DFT results

crystal; symmetry; system; method; remark; result; measured
Lu2Se; P63/mmc; -; PBEsol; -; "modulus of rigidity 45 GPa; modulus of elasticity 111 GPa"; -
CuGdLiTe4; Pmm2, orthorhombic; -; r²SCAN; -; "mass density 6.20 g cm⁻³; formation energy with respect to competing phases 139 meV per atom; atomisation energy per atom 3.41 eV per atom; D(E_F) 0.28 per eV per atom"; -
CdCaF4; I41/amd, tetragonal; -; r²SCAN+rVV10; -; heat of formation -3.41 eV per atom; -
kagome SnFe; -; -; r²SCAN; -; average volume per atom 18.3 Å³ per atom; volume 18.15 Å³/atom (diffraction)
Y2Si3O3N4; P-421m, tetragonal; -; HSE06; -; "calculated smallest valence-to-conduction band separation at the same k-point 4.80 eV; calculated band gap with SOC 4.10 eV"; -
Zn2SrO3; Immm, orthorhombic; -; MPB, on r²SCAN with the gap of HSE06; -; minimum wavelength for anomalous GVD in a waveguide 677 nm; -
Au4Ba5; Cmce, orthorhombic; -; PBEsol; -; heat of formation -0.62 eV per atom; -
SrLaZnRuO6; F-43m; (110) surface; r²SCAN; may be polar; surface energy 2.48 J m⁻²; -
(10-11) Mn12Ge5 surface; R32, rhombohedral; -; r²SCAN; -; surface energy 1.36 J m⁻²; -
chalcopyrite InAgTe2; -; -; r²SCAN+rVV10; -; heat of formation -0.33 eV per atom; formation enthalpy -115 kJ/mol (at 298 K, by electromotive force measurements)
orthorhombic SiAs2; Pbam; -; r²SCAN's bands fitted to HSE06's (with spin-orbit coupling); -; SOC-included HSE06 gap of the input bands 1.48 eV; -
Li2C2; Immm, orthorhombic; -; HSE06; -; net spin moment 0.00 μB/atom; -
cubic Ho2Ge2O7; -; -; Boltzmann equation in r²SCAN; -; "coherence fraction κ_C/(κ_P + κ_C) at 300 K from r2SCAN BTE calculations 10.00 %; ratio of largest to smallest principal lattice thermal conductivity at 300 K from the phonon Boltzmann equation at the r²SCAN level 1.00; minimum over directions of the r2SCAN lattice thermal conductivity (LTC) at 300 K 5.75 W/m·K; average phonon linewidth-to-frequency ratio at 300 K from the Boltzmann transport equation with r2SCAN 2.40 %; r2SCAN BTE lattice thermal conductivity at 300 K, averaged over x, y and z 5.75 W/m·K"; -
GaInAg2Te4; I-4, tetragonal; -; HSE06 with spin-orbit coupling where it matters, over all directions; -; conduction-band effective mass 0.09 m0; -
HgAg2O2; P43212, tetragonal; -; r²SCAN; -; compression modulus 54 GPa; -
Pt3Bi2S2; I213; -; HSEsol; -; net spin moment 0.00 μB/atom; -
cubic Sn2K2O3; -; -; HSEsol, of the electrons alone, at long wavelengths; -; "birefringence Δn 0.000; index of refraction 2.119"; -
(111) CdCu2GeTeS3 surface; Cm, monoclinic; -; r²SCAN+rVV10; -; surface energy 0.58 J m⁻²; -
BiSc6Se5; C2/m; (10-1) surface; r²SCAN; -; surface energy 0.48 J m⁻²; -
NiScBC; P4/nmm, tetragonal; -; PBEsol; -; net spin moment 0.00 μB/atom; -
Al4MnZnS8; P-4, tetragonal; -; r²SCAN+rVV10; -; calculated band-gap energy 2.90 eV; -
(11-1) Cr5Se6S2 surface; C2/m, monoclinic; -; r²SCAN; -; WF 5.51 eV; -
Fe3Si; Fm-3m, cubic; -; r²SCAN; -; "ratio of the two largest principal plasma energies (smaller/larger) 1; solar absorptance α_s (flat surface) 40 %; light transmittance τ_v of a layer of thickness 200 nm under daylight illumination 0.00 %; −ε′/ε″ (555 nm) 0.28; R at 555 nm 63 %; ΔR between polarizations at 555 nm 0 points"; -
Ni5Pd4; I4/mmm; -; r²SCAN; -; "maximum local moment m_max 0.98 Bohr magnetons; net magnetization 0.56 T; absolute DOS spin polarization at E_F 78 %; energy by which FM order is favored over the best competing order 63 meV per magnetic atom"; -
(103) NbGaSr2O6 surface; I4/m, tetragonal; -; r²SCAN; -; surface energy 1.31 J m⁻²; -
TlBrF; Pm, monoclinic; -; r²SCAN; -; average volume per atom 25.7 Å³ per atom; -
Au3SnP7; P21/m; -; HSE06; -; "phonon mean free path at 50% cumulative lattice thermal conductivity at 300 K (BTE, HSE06) 45.9 nm; τ_4ph⁻¹/τ_tot⁻¹ for heat-carrying phonons at T = 300 K (HSE06, Boltzmann equation) 11.3 %"; -
Mg4GeSi; R-3m, rhombohedral; -; an optimally tuned hybrid with spin-orbit coupling; -; calculated band-gap energy 0.51 eV; -
CuMgAs; F-43m, cubic; -; r²SCAN, with independent particles; -; "k (film, λ = 193 nm) 2.48; optical constant n of the film at a wavelength of 193 nm 1.49"; -
PbAg2F8; C2/m, monoclinic; -; r²SCAN+rVV10; -; "mass density 6.17 g cm⁻³; formation energy with respect to competing phases 44 meV per atom; atomisation energy per atom 3.15 eV per atom"; -
Zn2CdMgTe4; I-42m, tetragonal; -; r²SCAN+rVV10; -; "κ_lat along the a axis at 300 K from the phonon Boltzmann equation in r2SCAN 6.50 W/m·K; κ_lat,b (300 K, BTE, r2SCAN) 6.50 W/m·K; c-axis phonon thermal conductivity κ_ph at T = 300 K (Boltzmann transport equation, r²SCAN meta-GGA) 5.77 W/m·K; phonon MFP at 50% of cumulative κ_L at 300 K from the Boltzmann transport equation with r2SCAN 163.1 nm; Tr(κ_L)/3 of the isotopically pure material at 300 K (BTE, r2SCAN functional) 6.40 W/m·K; r2SCAN BTE 4ph share of heat-carrying phonon scattering at T = 300 K 19.9 %"; -
Ir2Sc6O; Fm-3m, cubic; -; r²SCAN; -; heat of formation -1.11 eV per atom; -